DFT results

PBE+D3 predicts that rock-salt SrO in Fm-3m has a GH of 57.67 GPa, a VRH Young's modulus of 142.3 GPa, an elastic stiffness constant C11 of 177.3 GPa, an elastic stiffness constant C12 of 44.77 GPa and an elastic stiffness constant C44 of 52.55 GPa. As measured, it has a shear modulus of 58.1 GPa (298 K), a Young's modulus of 143 GPa (cubic, 293 K, polycrystal average from single-crystal data), a C11 of 170 GPa (rocksalt), a C12 of 43.5 GPa (cubic, single crystal, 300 K) and a C44 of 59 GPa (cubic, single crystal, 300 K).
PBE predicts that zinc-blende SnGe has a GH of 28.90 GPa, a VRH Young's modulus of 71.51 GPa, an elastic stiffness constant C11 of 73.14 GPa, an elastic stiffness constant C12 of 31.52 GPa and an elastic stiffness constant C44 of 36.00 GPa.
MACE-MPA-0 (machine-learned potential) predicts that Pb2Nb3Ta3 in Pmm2, #25 has a GH of 59.27 GPa and a VRH Young's modulus of 157.9 GPa.
EAM (force field) predicts that FePtNi2 in Pmma has a GH of 53.76 GPa, a VRH Young's modulus of 146.9 GPa, a VRH Poisson's ratio of 0.366, a longitudinal acoustic velocity (polycrystalline average) of 4.400 km/s, a polycrystalline shear wave velocity of 2.024 km/s and an elastic Debye temperature θD of 299.5 K.
GFN1-xTB (tight binding) predicts that zinc-blende SiGe in F-43m, #216 has a GH of 39.01 GPa, a VRH Young's modulus of 100.0 GPa and an energy difference ΔE with respect to the P-3m1 phase of -1.26 meV/atom.
PET-OMAD-S (machine-learned potential) gives zinc-blende BiGa in F-43m, #216 a GH of 15.12 GPa, a VRH Young's modulus of 40.17 GPa, an elastic stiffness constant C11 of 50.71 GPa, an elastic stiffness constant C12 of 33.31 GPa, an elastic stiffness constant C44 of 21.88 GPa and a VRH Poisson's ratio of 0.329.
SevenNet-0 (machine-learned potential) gives SnGeCO in R3m, #160 a GH of 19.53 GPa, a VRH Young's modulus of 55.09 GPa, an elastic stiffness constant C11 of 162.3 GPa, an elastic stiffness constant C12 of 146.2 GPa, an elastic stiffness constant C13 of 59.07 GPa and an elastic stiffness constant C33 of 123.0 GPa.
PET-MAD-S 1.6 (machine-learned potential) predicts that HfTa2MoC4 in R3m has a GH of 148.6 GPa, a VRH Young's modulus of 373.4 GPa, an elastic stiffness constant C11 of 448.6 GPa, an elastic stiffness constant C12 of 149.1 GPa, an elastic stiffness constant C13 of 178.7 GPa and an elastic stiffness constant C33 of 393.8 GPa.
SevenNet-l3i5 (machine-learned potential) gives Cu a GH of 40.25 GPa, a VRH Young's modulus of 111.2 GPa, an elastic stiffness constant C11 of 182.6 GPa, an elastic stiffness constant C12 of 141.8 GPa, an elastic stiffness constant C44 of 63.26 GPa and a VRH Poisson's ratio of 0.381. In experiments on it, the shear modulus is 46 GPa (99.90% pure), the Young's modulus is 124 GPa (bulk), the C11 is 168 GPa (fcc, single crystal), the C12 is 125 GPa (single crystal, 0 K), the C44 is 75.5 GPa and the Poisson's ratio is 0.35 (annealed).
PET-MAD-S 1.6 (machine-learned potential) gives RuPdZn2 in Pmm2 a GH of 58.44 GPa, a VRH Young's modulus of 156.4 GPa, a VRH Poisson's ratio of 0.338, a longitudinal acoustic velocity (polycrystalline average) of 4.861 km/s, a polycrystalline shear wave velocity of 2.404 km/s and an elastic Debye temperature θD of 334.2 K.
PBE+D3(BJ) predicts that InS in P6_3/mmc, #194 has a GH of 16.73 GPa, a VRH Young's modulus of 42.61 GPa, an elastic stiffness constant C11 of 75.21 GPa, an elastic stiffness constant C12 of 25.64 GPa and an elastic stiffness constant C13 of 14.14 GPa.
r2SCAN predicts that GaP in Pa-3, #205 has a GH of 62.58 GPa, a VRH Young's modulus of 150.6 GPa, an elastic stiffness constant C11 of 166.9 GPa, an elastic stiffness constant C12 of 43.33 GPa and an elastic stiffness constant C44 of 63.11 GPa. As measured, GaP (F-43m) has a shear modulus of 55.3 GPa (isotropic average of measured elastic constants) and a Young's modulus of 140 GPa.
rigid-ion Morse (force field) predicts that Sc2O3 in R-3c has a GH of 99.19 GPa, a VRH Young's modulus of 256.7 GPa, an elastic stiffness constant C11 of 339.5 GPa, an elastic stiffness constant C12 of 149.8 GPa, an elastic stiffness constant C13 of 146.9 GPa and an elastic stiffness constant C33 of 306.0 GPa. In experiments on Sc2O3 (Ia-3), the shear modulus is 90.52 GPa (sonic resonance) and the Young's modulus is 221 GPa.
PET-OMat-S (machine-learned potential) gives FeLaO2S in P4/mmm, #123 a GH of 53.98 GPa, a VRH Young's modulus of 141.0 GPa, an elastic stiffness constant C11 of 217.5 GPa, an elastic stiffness constant C12 of 145.1 GPa, an elastic stiffness constant C13 of 41.17 GPa and an elastic stiffness constant C33 of 216.7 GPa.
PET-OMat-S (machine-learned potential) gives Zr3VC4 in Pm-3m (on the lattice of Zr3TaC4) a GH of 146.8 GPa, a VRH Young's modulus of 353.4 GPa, an elastic stiffness constant C11 of 405.7 GPa, an elastic stiffness constant C12 of 94.77 GPa, an elastic stiffness constant C44 of 141.3 GPa and a VRH Poisson's ratio of 0.203.
MACE-MPA-0 (machine-learned potential) predicts that NiPdSi4 in R-3m, #166 (remark: doubtful: it relaxed to a cell whose proportions differ from the given one's by over 8%) has a GH of 31.36 GPa, a VRH Young's modulus of 87.84 GPa, an elastic stiffness constant C11 of 171.2 GPa, an elastic stiffness constant C12 of 116.2 GPa, an elastic stiffness constant C13 of 141.1 GPa and an elastic stiffness constant C33 of 218.1 GPa.
PET-MAD-S 1.6 (machine-learned potential) gives GaInNAs in P3m1 a GH of 45.02 GPa, a VRH Young's modulus of 115.7 GPa, an elastic stiffness constant C11 of 157.9 GPa, an elastic stiffness constant C12 of 58.61 GPa, an elastic stiffness constant C13 of 47.89 GPa and an elastic stiffness constant C33 of 184.3 GPa.
PET-OMat-S (machine-learned potential) gives Al2Mn3Nb3 in R3m, #160 a GH of 57.07 GPa, a VRH Young's modulus of 149.8 GPa, an elastic stiffness constant C11 of 216.7 GPa, an elastic stiffness constant C12 of 90.51 GPa, an elastic stiffness constant C13 of 88.17 GPa and an elastic stiffness constant C33 of 228.7 GPa.
LDA gives Tl2SeBr6 in Fm-3m, #225 a GH of 11.98 GPa, a VRH Young's modulus of 31.47 GPa, an elastic stiffness constant C11 of 38.78 GPa, an elastic stiffness constant C12 of 22.85 GPa and an elastic stiffness constant C44 of 15.74 GPa.
PET-MAD-S 1.6 (machine-learned potential) gives Cd4Se3Te in Pmm2, #25 a GH of 14.47 GPa, a VRH Young's modulus of 39.12 GPa, a VRH Poisson's ratio of 0.352, a longitudinal acoustic velocity (polycrystalline average) of 3.376 km/s, a polycrystalline shear wave velocity of 1.613 km/s and an elastic Debye temperature θD of 173.1 K.
SevenNet-l3i5+D3(BJ) (machine-learned potential) predicts that AlNO4 in I-4, #82 has a GH of 22.47 GPa, a VRH Young's modulus of 58.65 GPa, an elastic stiffness constant C11 of 93.34 GPa, an elastic stiffness constant C12 of 10.42 GPa, an elastic stiffness constant C13 of 44.13 GPa and an elastic stiffness constant C33 of 68.26 GPa.
PET-OMat-S (machine-learned potential) gives Mo2CrN3 in Cmc21 a GH of 177.3 GPa, a VRH Young's modulus of 442.0 GPa, a VRH Poisson's ratio of 0.247, a longitudinal acoustic velocity (polycrystalline average) of 7.973 km/s, a polycrystalline shear wave velocity of 4.624 km/s and an elastic Debye temperature θD of 720.2 K.
MACE-MPA-0 (machine-learned potential) gives CrMnB8 in C2/m a GH of 206.3 GPa, a VRH Young's modulus of 503.6 GPa, a VRH Poisson's ratio of 0.220, a longitudinal acoustic velocity (polycrystalline average) of 11.56 km/s, a polycrystalline shear wave velocity of 6.924 km/s and an elastic Debye temperature θD of 1167 K.
r2SCAN predicts that Cd2CaP2 in P-3m1, #164 has a GH of 37.36 GPa, a VRH Young's modulus of 93.18 GPa, an elastic stiffness constant C11 of 122.7 GPa, an elastic stiffness constant C12 of 41.20 GPa and an elastic stiffness constant C13 of 32.83 GPa.